Simulation summary

crystal  space group  system  method  V/N [A^3/atom]  expt.
inverse Heusler Mn2CoSi  F-43m  -  DFT-PBEsol  11  -
NiCoZr2Ge2  P21/c  (2,2) superlattice  DFT-HSE06  15  -
ordered ZnSe0.5S0.5  P4/nmm  (2,2) superlattice  DFT-HSE06  18  -
Cu2LaCaGe4  Amm2  -  DFT-r2SCAN  20  -
ordered ZrSi0.5Ge1.5  Amm2  -  DFT-r2SCAN  18  -
TlSb2  P6/mmm  -  PET-MAD-S 1.6 (machine-learned potential)  29  -
NaPoS2  I41/amd  -  PET-MAD-S 1.6 (machine-learned potential)  24  -
CoPdNi6Ge4  P4mm  2 + 2 superlattice  DFT-r2SCAN  12  -
Y3PAs2  I4/mmm  -  DFT-PBEsol  23  -
alpha-Ta2C  P-3m1  -  DFT-PBEsol  14  volume = 13.77 Å³/atom (293 K, diffraction)
monoclinic Cu2SiS3  Cc  -  SevenNet-0 (machine-learned potential)  18  -
Ta2Si  I4/mcm  -  PBEsol+SOC  16  -